{"formula": "VPtSi (vanadium platinum silicide)", "sg": "P-62m, #189", "xc": "GGA-PBE", "remark": "not the ground state", "density [g/cm³]": 10.54, "mean distance to the nearest neighbour [Å]": 2.450, "lattice constant a [Å]": 6.283, "lattice constant c [Å]": 3.791, "mean distance from the Pt site to its 4 nearest neighbours [Å]": 2.430}
{"formula": "ordered GaSe0.5S0.5", "sg": "R3m, #160", "xc": "PBE+D3(BJ)", "density [g/cm³]": 4.488, "mean distance to the nearest neighbour [Å]": 2.419, "lattice constant a [Å]": 3.696, "mean distance from the Ga site to its 4 nearest neighbours [Å]": 2.429}
{"formula": "NbSnS2Se2", "sg": "P3m1, #156", "xc": "rev-vdW-DF2", "density [g/cm³]": 5.467, "mean distance to the nearest neighbour [Å]": 2.598, "lattice constant a [Å]": 3.530, "lattice constant c [Å]": 12.20, "mean distance from the Nb site to its 6 nearest neighbours [Å]": 2.574}
{"formula": "Si3N4", "sg": "P63/m, #176", "case": "at 20 GPa, starting from the P63/m structure", "xc": "GGA-PBE", "density [g/cm³]": 3.376, "mean distance to the nearest neighbour [Å]": 1.703, "shortest distance from Si to another atom [Å]": 1.701, "lab value": "Si3N4 (β, P63/m) at ambient pressure: density 3200 kg/m³, or 3.2 g/cm³"}
{"formula": "Pb4C3Ge", "sg": "P3m1, #156", "xc": "rVV10", "density [g/cm³]": 8.513, "mean distance to the nearest neighbour [Å]": 2.404, "lattice constant a [Å]": 3.932, "mean distance from the Pb site to its first shell of neighbours [Å]": 2.376}
{"formula": "ordered In0.25Ga0.5Al0.25S", "sg": "P3m1, #156", "xc": "PBE+D3(BJ)", "density [g/cm³]": 3.750, "mean distance to the nearest neighbour [Å]": 2.391, "lattice constant a [Å]": 3.651, "lattice constant c [Å]": 31.41, "mean distance from the S site to its 3 nearest neighbours [Å]": 2.391}
{"formula": "Na3AlGeSe", "sg": "Ima2, #46", "xc": "GGA-PBEsol", "density [g/cm³]": 2.758, "mean distance to the nearest neighbour [Å]": 2.746, "lattice constant a [Å]": 6.121, "lattice constant b [Å]": 13.73, "lattice constant c [Å]": 7.093, "mean distance from the Ge site to its 2 nearest neighbours [Å]": 2.500}
{"formula": "ZrPtS2Se2", "sg": "C2/m", "xc": "PBE+D3(BJ)", "density [g/cm³]": 6.724, "mean distance to the nearest neighbour [Å]": 2.493, "lattice constant a [Å]": 12.27, "lattice constant b [Å]": 3.680, "lattice constant c [Å]": 5.947, "β of the conventional cell [°]": 110.8}
{"formula": "spinel Sc2CdSe4", "xc": "GGA-PBEsol", "density [g/cm³]": 4.923, "mean distance to the nearest neighbour [Å]": 2.634, "lattice constant a [Å]": 11.18, "mean distance from the Sc site to its 6 nearest neighbours [Å]": 2.691, "lab value": "a = 11.208 Å (experimental value from ICSD)"}
{"formula": "TiSi3O8", "sg": "R-3m, #166", "case": "R3m-type order, 12% pairs of dissimilar atoms", "xc": "GGA-PBEsol", "density [g/cm³]": 1.934, "mean distance to the nearest neighbour [Å]": 1.649, "lattice constant a [Å]": 5.328, "lattice constant c [Å]": 54.49}
{"formula": "InCrO3 (indium chromium oxide)", "sg": "Pna21, #33", "case": "ferromagnetic (001) sheets with alternating magnetization", "xc": "GGA-PBE", "density [g/cm³]": 6.582, "mean distance to the nearest neighbour [Å]": 2.023}
{"formula": "YIn2AlN4", "sg": "Pm", "xc": "GGA-PBEsol", "density [g/cm³]": 5.723, "mean distance to the nearest neighbour [Å]": 2.039, "lattice constant a [Å]": 5.441, "lattice constant b [Å]": 3.474, "lattice constant c [Å]": 6.163, "β of the conventional cell [°]": 90.64}
{"formula": "PtMnO4 (platinum manganese oxide)", "sg": "Cmmm, #65", "xc": "GGA-PBE", "density [g/cm³]": 8.404, "mean distance to the nearest neighbour [Å]": 1.930, "lattice constant a [Å]": 6.361, "lattice constant c [Å]": 3.060, "mean distance from the Pt site to its 6 nearest neighbours [Å]": 1.996}
{"formula": "SbBP2", "sg": "P-4m2, #115", "xc": "GGA-PBEsol", "density [g/cm³]": 4.574, "mean distance to the nearest neighbour [Å]": 2.186, "lattice constant a [Å]": 3.096, "lattice constant c [Å]": 7.368, "mean distance from the Sb site to its 4 nearest neighbours [Å]": 2.977}
{"formula": "Sb", "sg": "Im-3m, #229", "xc": "r²SCAN", "density [g/cm³]": 7.528, "mean distance to the nearest neighbour [Å]": 3.268, "lattice constant a [Å]": 3.773, "shortest distance from Sb to another atom [Å]": 3.268, "lab value": "Sb (R-3m): density 6.6 g/cm³ (specific gravity)"}
{"formula": "CaMnO2 (calcium manganese oxide)", "sg": "C2/m, #12", "xc": "GGA-PBE", "density [g/cm³]": 4.227, "mean distance to the nearest neighbour [Å]": 2.295, "lattice constant a [Å]": 5.705, "lattice constant b [Å]": 3.303, "lattice constant c [Å]": 5.635, "β of the conventional cell [°]": 110.0}
{"formula": "SrPbZrHfO6", "sg": "Pm, #6", "xc": "GGA-PBE", "density [g/cm³]": 7.514, "mean distance to the nearest neighbour [Å]": 2.161, "lattice constant a [Å]": 4.221, "lattice constant b [Å]": 4.150, "lattice constant c [Å]": 8.332, "β of the conventional cell [°]": 90.06}
{"formula": "ordered PdGe0.5Si0.5", "sg": "Pmn21, #31", "xc": "GGA-PBEsol", "density [g/cm³]": 8.573, "mean distance to the nearest neighbour [Å]": 2.460, "lattice constant a [Å]": 3.492, "lattice constant b [Å]": 5.661, "lattice constant c [Å]": 6.145, "mean distance from the Pd site to its 10 nearest neighbours [Å]": 2.687}
{"formula": "PbMgBr2I2", "sg": "Pmm2, #25", "xc": "PBE+D3(BJ)", "density [g/cm³]": 4.539, "mean distance to the nearest neighbour [Å]": 2.793, "lattice constant a [Å]": 4.336, "lattice constant b [Å]": 4.628, "lattice constant c [Å]": 11.76, "mean distance from the Pb site to its 4 nearest neighbours [Å]": 2.993}
{"formula": "ordered In0.5Al0.5N", "sg": "P3m1, #156", "xc": "GGA-PBE", "density [g/cm³]": 5.316, "mean distance to the nearest neighbour [Å]": 1.977, "lattice constant a [Å]": 3.340, "lattice constant c [Å]": 21.96, "mean distance from the In site to its 4 nearest neighbours [Å]": 2.135}
{"formula": "PdPtGeSi", "sg": "P4mm, #99", "xc": "GGA-PBEsol", "density [g/cm³]": 11.18, "mean distance to the nearest neighbour [Å]": 2.477, "lattice constant a [Å]": 3.454, "lattice constant c [Å]": 5.005, "mean distance from the Pt site to its 10 nearest neighbours [Å]": 2.719}
{"formula": "SnC7 (tin carbide)", "sg": "P-43m, #215", "xc": "GGA-PBE", "density [g/cm³]": 5.167, "mean distance to the nearest neighbour [Å]": 1.718, "lattice constant a [Å]": 4.024, "mean distance from the C site to its 4 nearest neighbours [Å]": 1.723}
{"formula": "YNbO4 (yttrium niobium oxide)", "sg": "P2/c, #13", "case": "Pc starting geometry", "xc": "GGA-PBEsol", "density [g/cm³]": 5.662, "mean distance to the nearest neighbour [Å]": 1.967, "lattice constant a [Å]": 5.090, "lattice constant b [Å]": 5.395, "lattice constant c [Å]": 5.281, "β of the conventional cell [°]": 96.10, "lab value": "YNbO4 (C2/c): density 5.52 g/cm³"}
{"formula": "Pb2SnTiO6", "sg": "P4mm", "xc": "DFT-LDA", "density [g/cm³]": 8.864, "mean distance to the nearest neighbour [Å]": 2.068, "lattice constant a [Å]": 3.964, "lattice constant c [Å]": 8.070, "mean distance from the Sn site to its 5 nearest neighbours [Å]": 2.007}
{"formula": "MgCuH3F", "sg": "Amm2, #38", "xc": "GGA-PBEsol", "density [g/cm³]": 3.078, "mean distance to the nearest neighbour [Å]": 1.756, "lattice constant a [Å]": 2.718, "lattice constant b [Å]": 6.319, "lattice constant c [Å]": 6.904, "mean distance from the Cu site to its first shell of neighbours [Å]": 1.677}
{"formula": "double perovskite Ba2ScNbO6", "case": "-0.8% isotropic strain within the (001) plane", "xc": "GGA-PBEsol", "density [g/cm³]": 6.216, "mean distance to the nearest neighbour [Å]": 2.173, "shortest distance from Sc to its first shell of neighbours [Å]": 2.082, "longest distance from Sc to its first shell of neighbours [Å]": 2.118, "strain normal to the (001) plane [%]": 0.488}
{"formula": "ordered Hg0.5Zn0.5Te", "sg": "P3m1, #156", "xc": "GGA-PBE", "density [g/cm³]": 6.533, "mean distance to the nearest neighbour [Å]": 2.737, "lattice constant a [Å]": 4.525, "lattice constant c [Å]": 7.471, "mean distance from the Hg site to its 4 nearest neighbours [Å]": 2.845}
{"formula": "La2PtAlSn2", "sg": "Imm2", "xc": "GGA-PBE", "density [g/cm³]": 7.588, "mean distance to the nearest neighbour [Å]": 2.882, "lattice constant a [Å]": 4.445, "lattice constant b [Å]": 4.447, "lattice constant c [Å]": 16.32, "mean distance from the Sn site to its 3 nearest neighbours [Å]": 2.646}
{"formula": "PtInPb intermetallic", "sg": "Imma, #74", "xc": "DFT-LDA", "density [g/cm³]": 13.29, "mean distance to the nearest neighbour [Å]": 2.784, "lattice constant a [Å]": 5.707, "lattice constant b [Å]": 6.614, "lattice constant c [Å]": 6.848, "mean distance from the In site to its 4 nearest neighbours [Å]": 2.775}
{"formula": "ordered Nb0.5Ta0.5WMo2", "sg": "R-3m, #166", "xc": "GGA-PBEsol", "density [g/cm³]": 13.39, "mean distance to the nearest neighbour [Å]": 2.740, "lattice constant a [Å]": 4.480, "lattice constant c [Å]": 21.94, "mean distance from the Nb site to its 8 nearest neighbours [Å]": 2.741}
{"formula": "Ti4Ni7Ge6", "sg": "Im-3m", "xc": "GGA-PBEsol", "density [g/cm³]": 7.776, "mean distance to the nearest neighbour [Å]": 2.454, "lattice constant a [Å]": 7.625, "mean distance from the Ni site to its first shell of neighbours [Å]": 2.386}
{"formula": "SnTiC2 (tin titanium carbide)", "sg": "R-3m, #166", "xc": "GGA-PBEsol", "density [g/cm³]": 6.824, "mean distance to the nearest neighbour [Å]": 2.238, "lattice constant a [Å]": 3.215, "lattice constant c [Å]": 15.55, "mean distance from the C site to its 3 nearest neighbours [Å]": 2.211}